Simulation summary

compound & space group & system & functional & remark & computed Eg [eV] & measured \\
\hline
Fe3GaSi2 & P6/mmm & -0.8% biaxial strain in the (0001) plane & DFT-r2SCAN & - & 0.00 & - \\
MoN & P63/mmc & - & LAK & - & 0.00 & MoN (P63mc): band gap = 0 eV (a metal, no gap) \\
BiAg3 & Pmmn & at the lattice parameters of Ag3Sb & DFT-HSE06 & - & 0.00 & - \\
Cu2LaB2C & I4/mmm & - & r²SCAN+SOC & - & 0.00 & - \\
Na2Pb2S3 & C2/m & - & r²SCAN+rVV10 & - & 1.28 & - \\
RhAgS2 & R-3m & - & SCAN & - & 1.03 & - \\
Al2AsSb & P-4m2 & (001)-plane biaxial strain: -1.2% & DFT-r2SCAN & - & 1.06 & - \\
Zn2TeCl2 & C2/m & - & HSE06+D3(BJ) & - & 0.00 & - \\
InTl2H3F6 & C2/m & - & DFT-HSE06 & - & 3.51 & - \\
TeSe2 & Cmmm & - & HSE06+D3(BJ) & - & 0.00 & - \\
AlZn2AgS4 & I-42m & - & DFT-PBEsol & - & 1.82 & - \\
AlZn2NO2 & Cmc21 & - & DFT-HSE06 & - & 3.31 & - \\
AlAgSc & Amm2 & - & DFT-HSE06 & - & 0.00 & - \\
SnSi3O8 & Pmmm & - & DFT-HSE06 & - & 5.15 & - \\
AlIn5P4Sb2 & P3m1 & uniaxial [1-100] strain of -1.5% & PBE0 & doubtful & 0.33 & - \\
Si2CGe & P-4m2 & uniaxial [100] strain of -1% & DFT-HSE06 & doubtful & 0.25 & - \\